Computed values

## ordered Ge₁.₅Si₁.₅N₄ (P-6, No. 174), under biaxial strain of -2% in the (0001) plane
PBE+D3 results
strain energy E_s: 13.04 meV/atom
average in-plane stress (σ_xx + σ_yy)/2 (tensile > 0): -9.159 GPa

## beta-GaSe (P6₃/mmc, No. 194)
PET-OMAD-S+D3(BJ) (machine-learned potential) results
average volume per atom: 22.9 A^3/atom
observed: volume 24.13 Å³/atom (diffraction)

## TiAl (P-6m2), +1.6% biaxial strain in the (11-20) plane
GGA-PBEsol results
mean density of states in a window of roughly ±0.2 eV centred on E_F: 1.215 states/eV per atom
average Fermi velocity: 2.959 10⁵ m/s
strain energy E_s: 2.971 meV/atom
average in-plane stress (σ_xx + σ_yy)/2 (tensile > 0): 2.393 GPa

## hexagonal WC, under biaxial strain of +1% in the (0001) plane
r²SCAN results
average volume per atom: 10.6 A^3/atom
observed: unstrained WC (P-6m2): volume 10.38 Å³/atom (300 K, diffraction)

## Ag₄CuAuIn₂ (Pmm2, No. 25)
GGA-PBEsol results
mean density of states in a window of roughly ±0.2 eV centred on E_F: 0.319 states/eV per atom

## PtFeNi₆ (Fm-3m, No. 225), under biaxial strain of -1.5% in the (001) plane
GGA-PBEsol results
average volume per atom: 11.0 A^3/atom

## W₃PtS₂Se₆ (P3m1, No. 156)
GFN1-xTB (tight binding) results
mean density of states in a window of roughly ±0.4 eV centred on E_F: 0.285 states/eV per atom

## CaAgGaSb₂ (P3m1, No. 156), under biaxial strain of +1% in the (10-10) plane
SevenNet-0 (machine-learned potential) results
strain energy E_s: 0.647 meV/atom
average in-plane stress (σ_xx + σ_yy)/2 (tensile > 0): 0.371 GPa

## HgZnSeTe (R3m, No. 160)
GGA-PBE results
formation energy per atom: -0.36 eV atom⁻¹

## Pb₄SiC₃ (P3m1, No. 156), 4 GPa
GGA-PBE results
computed energy gap: 0.00 eV

## LaB₂ (P6/mmm, No. 191), under biaxial strain of +3% in the (11-20) plane
r²SCAN results
computed energy gap: 0.00 eV

## Ti4Si3Ge (P2/m), +1.5% uniaxial strain along [100], other dimensions held
DFT-LDA results
mean density of states in a window of roughly ±0.2 eV centred on E_F: 0.564 states/eV per atom